With PBE+D3(BJ), we obtain for CuAu-ordered GaSb0.5As0.5 (space group P-4m2) a heat of formation of -0.19 eV per atom.

Calculations on orthorhombic Cu2ScGaO4 (space group Imm2) with SevenNet-0 (machine-learned potential) yield a wavenumber of the lowest-lying optical phonon at the Brillouin zone centre (negative if imaginary) of 35.12 cm-1.

With PET-OMat-S (machine-learned potential), we obtain for marcasite-type RuSb2 (under biaxial strain of +0.75% in the (100) plane) (remark: without LO-TO splitting) a top zone-centre optical mode of 229 cm-1.

Calculations on an atomically thin sheet of TiMoTe4 (uniaxial strain of +1% parallel to the shortest primitive vector) with DFT (PBEsol) (remark: doubtful) yield an E_vac − EF of 5.01 eV.

With MS2, we obtain for zinc-blende ZnSe (remark: without LO-TO splitting) a top zone-centre optical mode of 208 cm-1. Experimentally, it has a highest zone-centre phonon of 205 cm⁻¹ (zinc blende, powder, 300 K, Raman scattering).

Calculations on trigonal In2GaAlN4 (space group P3m1) (P3m1 configuration, 30% heteroatomic pairs) with MACE-MPA-0+D3(BJ) (machine-learned potential) yield a heat of formation of -0.48 eV per atom.

Calculations on rock-salt HgS (space group Fm-3m) with PBEsol+D3(BJ)+SOC yield an electronic density of states near the Fermi level (within about 0.2 eV) of 0.437 states/eV per atom and a mean carrier speed at the Fermi energy of 6.085 10⁵ m/s.

Calculations on rhombohedral Sc2In2AlN5 (space group R3m) (under biaxial strain of +2.4% in the (0001) plane) with r2SCAN+rVV10 yield a computed band gap of 1.47 eV.

With DFT-LDA, we obtain for a sheet of WS2 (+0.75% biaxial strain in its plane) a computed band gap of 1.89 eV.

Calculations on ZnCd3S4 (space group Amm2) (Ima2 order) with DFT (PBE) yield a relative energy vs. P-43m ordering of 8.364 meV per atom.

With rigid-ion Morse (force field), we obtain for cubic ordered Ge0.5Si0.5O2 (space group F-43m) a mean atomic volume of 18.9 Å^3/atom.

With vdW-DF-cx, we obtain for tetragonal ordered Ba0.5Sr0.5F2 (space group P4/nmm) a computed lowest direct bandgap of 6.796 eV.

Calculations on monoclinic ZrO2 (space group P21/c) with SevenNet-l3i5 (machine-learned potential) yield a mean atomic volume of 12.2 Å^3/atom. In experiments on it, the volume is 11.73 Å³/atom (298 K, diffraction).

Calculations on orthorhombic CuSeS (space group Pca21) (biaxially strained by +3% in the (001) plane, cell otherwise fixed) with DFT (PBE) yield an avg. NN distance rNN of 2.305 Å, a distance from selenium to the closest atom in its first coordination shell of 2.219 Å and a maximum first-shell bond length around selenium of 2.219 Å.

With revPBE, we obtain for an atomically thin sheet of ordered W0.5Mo0.5S2 an IP of 5.74 eV.

With DFT (PBE), we obtain for tetragonal ordered Sn0.5Ge0.5C7 (space group P-4m2) (under biaxial strain of +1% in the (001) plane) a computed lowest direct bandgap of 1.735 eV.

With GFN1-xTB (tight binding), we obtain for AlB3N4 (space group Pmm2) (remark: doubtful: it relaxed to a cell whose proportions differ from the given one's by over 8%) a CBM effective mass of 1.33 mₑ.

Calculations on β-Zr2N2S with r2SCAN meta-GGA yield a wavenumber of the lowest-lying optical phonon at the Brillouin zone centre (negative if imaginary) of 71.20 cm-1, an average high-frequency dielectric constant of 8.588 and a direction-averaged n(0) of 2.930.

Calculations on monoclinic ordered Hf0.25Ti0.75O2 (space group C2/m) (under biaxial strain of +2% in the (100) plane) with GFN1-xTB (tight binding) yield a computed lowest direct bandgap of 1.352 eV.

Calculations on L21 Cu2NiSn with TPSS yield a mean atomic volume of 13.5 Å^3/atom. As measured, it has a volume of 13.26 Å³/atom (diffraction).

With DFT (PBEsol), we obtain for NiAs-type PtBi a stiffness matrix element C33 of 232.0 GPa, a stiffness matrix element C44 of 34.82 GPa, a Poisson's ratio (Hill) of 0.378, a polycrystalline longitudinal sound velocity of 3.361 km/s, a polycrystalline shear wave velocity of 1.491 km/s and a Debye temperature from elastic constants of 177.1 K. In the lab, PtBi (P63/mmc) shows a Debye temperature of 157.6 K (single crystal, calorimetric, T^3 term of the low-temperature heat capacity in 0.1 T).

Calculations on tetragonal CSi3 (space group P-4m2) (P = 3 GPa) with Tersoff (force field) yield a wavenumber of the lowest-lying optical phonon at the Brillouin zone centre (negative if imaginary) of 331.9 cm-1.

With DFT (PBEsol), we obtain for hexagonal HfFe6Ge6 (space group P6/mmm) (alternating spin-up and spin-down (0001) planes) a mean atomic volume of 13.1 Å^3/atom. In experiments on HfFe6Ge6 (P6/mmm), the volume is 13.47 Å³/atom (diffraction).

Calculations on rhombohedral ordered AlAs0.5Sb0.5 (space group R3m) with PET-OMat-S (machine-learned potential) yield a mean atomic volume of 26.8 Å^3/atom.

With DFT (PBEsol), we obtain for CaF2 (space group Fm-3m) (remark: doubtful; without LO-TO splitting) a top zone-centre optical mode of 319 cm-1. In experiments on CaF2 (Fm-3m), the highest zone-centre phonon is 323 cm⁻¹ (fluorite, single crystal, 300 K, Raman spectroscopy).

Calculations on TaNbP2 (space group Pc) (Pc order with 38% unlike pairs) with PET-OMat-S (machine-learned potential) yield a polycrystalline shear modulus in the Voigt-Reuss-Hill approximation of 111.7 GPa and a Young's modulus (Voigt–Reuss–Hill average) of 281.8 GPa.

Calculations on trigonal Zr3Si5C4Ge4 (space group P3m1) (P = 5 GPa) with CHGNet 0.3.0 (machine-learned potential) (remark: doubtful: it relaxed to a cell whose proportions differ from the given one's by over 8%) yield a mean atomic volume of 16.1 Å^3/atom.

With optB88-vdW, we obtain for tetragonal AuTlSe2 (space group I-4m2) (under biaxial strain of +0.5% in the (001) plane) a mean atomic volume of 26.9 Å^3/atom.

With rVV10, we obtain for hexagonal ordered In0.5Ga0.5Se (space group P63mc) (remark: without LO-TO splitting) a top zone-centre optical mode of 250 cm-1.

Calculations on ReMoO6 (space group P4mm) with DFT (PBEsol) yield a mean atomic volume of 13.5 Å^3/atom.

Calculations on cubic LiPd2As (space group Fm-3m) with PW91+SOC yield an electronic density of states near the Fermi level (within about 0.2 eV) of 0.517 states/eV per atom and a mean carrier speed at the Fermi energy of 5.225 10⁵ m/s.

With DFT (PBEsol), we obtain for β-Ge3N4 (space group P63/m) (-1.5% uniaxial strain along [1-100]) a strain energy per atom of 1.855 meV per atom and an axial stress under uniaxial loading (tensile positive) of -3.065 GPa.